[MACE-MPA-0 (machine-learned potential)] OTa (R3̄m), at 16 GPa: volume = 10.9 Å³/atom; vs experiment: OTa (Fm-3m) at ambient pressure: volume 10.81 Å³/atom (diffraction)
[r²SCAN] Rh3PtAl4 (P4/mmm): energy of formation = -1.11 eV/atom
[HSE] MgO₂Zn (Pmc2₁): volume = 11.9 Å³/atom
[r2SCAN+rVV10] HfO₃Sn (R3m): energy of formation = -2.76 eV/atom
[GGA-PBEsol] AlAs₂In₅Sb₄ (P3m1), +1% (0001) biaxial strain: volume = 31.9 Å³/atom
[HSE] Cs2TeN2 (R-3m) (remark: without LO-TO splitting): top optical phonon = 2488 cm-1
[PBEsol+DMFT] CrGeS₂ (R3̄m) (remark: not the ground state): largest lasting moment of a d shell in the paramagnet = 2.899 μB, largest instantaneous moment of a d shell = 3.162 μB
[r²SCAN] CaNRu (P4₂/mmc): density of states within about 0.2 eV of the Fermi level = 0.531 states/eV per atom
[HSE] AuPdZn (I4mm) (remark: doubtful: it includes the strain energy of another functional's geometry): energy of formation = -0.43 eV/atom
[HSE] Ga₃NPSb (P3m1), +0.75% shear deformation between [0001] and [112̄0]: theoretical band gap = 0.00 eV
[r²SCAN] Ag₃HfLiSe₄ (P4̄3m): density = 5.769 g/cm³, mean distance to the nearest neighbour = 2.617 Å, lattice constant a = 6.192 Å, mean distance from the Hf site to its 4 nearest neighbours = 2.564 Å
[optB86b-vdW] Au₂BaMgSn (I4̄m2): volume = 25.4 Å³/atom